When tetragonal ordered In₀.₅Ga₀.₅Bi (P4/mmm, #123) is calculated with WC, the calculated band gap is 0.00 eV. When a two-dimensional (2D) nanosheet of ZnSn₃O₄ is calculated with PW91 (remark: doubtful), the electron affinity is 2.77 eV. We ran PET-MAD-S 1.6 (machine-learned potential) on TiW (Pmmn) and found that its formation energy is 0.24 eV/atom. When cubic ordered In₀.₇₅Ga₀.₂₅P (P-43m, #215) is calculated with DFT (PBEsol), the calculated smallest direct gap is 0.756 eV. In the lab, In0.75Ga0.25P (P63mc) shows a band gap of 1.6 eV (nanostructure, 10 K, photoluminescence assigned to band-to-band emission). When Sc₂ZnSe₄ spinel is calculated with DFT-LDA, the calculated band gap is 0.00 eV. In experiments on it, the band gap is 1.33 eV (powder, band-to-band photoluminescence peak). When monoclinic Mg₂ZnO₃ (C2/m, #12) (-1.5% biaxial strain in the (001) plane) is calculated with MACE-MPA-0 (machine-learned potential), the energy relative to the unstrained cell is 4.687 meV/atom and the mean in-plane stress, positive in tension is -5.185 GPa. We ran PBE+U on orthorhombic cadmium orthovanadate (Cd₃V₂O₈) (Pmc2₁, #26) and found that its net magnetic moment is 0.00 μB/atom. We ran DFT (PBEsol) on SrMn2ZrO6 (P4/mmm) (at 12 GPa) and found that its volume is 9.9 Å³/atom. When rhombohedral TiBiFe₂O₆ (R3, #146) (+1% biaxial strain in the (0001) plane) is calculated with DFT (PBEsol), the density of states within about 0.2 eV of the Fermi level is 0.777 states/eV per atom, the largest spin moment on one atom is 3.546 μB, the energy relative to the unstrained cell is 1.656 meV/atom and the mean in-plane stress, positive in tension is 2.514 GPa. When Co₂Sb₂O₇ pyrochlore is calculated with PBE+U, the lattice constant a is 10.16 Å. When tetragonal ordered HfGe₀.₅Si₀.₅O₄ (I-4, #82) is calculated with DFT (PBEsol) (remark: doubtful: it includes the strain energy of another functional's geometry), the formation energy is -2.95 eV/atom. We ran DFT (PBEsol) on SrTi2SnO6 (Fm-3m) and found that its density is 5.600 g/cm³, its mean distance to the nearest neighbour is 2.108 Å, its lattice constant a is 7.787 Å and its mean distance from the Sr site to its 12 nearest neighbours is 2.753 Å. We ran AM05 on ZnTe (P63mc) (started as P63mc (form 1)) and found that its volume is 28.1 Å³/atom. In experiments on ZnTe (F-43m), the volume is 28.22 Å³/atom (diffraction). When Ga2TeSe (R3m) (-2.4% biaxial strain in the (0001) plane) is calculated with PET-OMAD-S+D3(BJ) (machine-learned potential), the volume is 24.6 Å³/atom. When zinc-blende SiGe (F-43m) is calculated with DFT (PBEsol), the volume is 21.2 Å³/atom. We ran DFT (PBEsol) on orthorhombic Cu₅AuSn₂ (Amm2, #38) and found that its lattice constant a is 4.281 Å, its lattice constant b is 5.696 Å, its lattice constant c is 9.682 Å, its density is 10.58 g/cm³, its mean distance to the nearest neighbour is 2.631 Å and its shortest distance from Cu to its first shell of neighbours is 2.571 Å.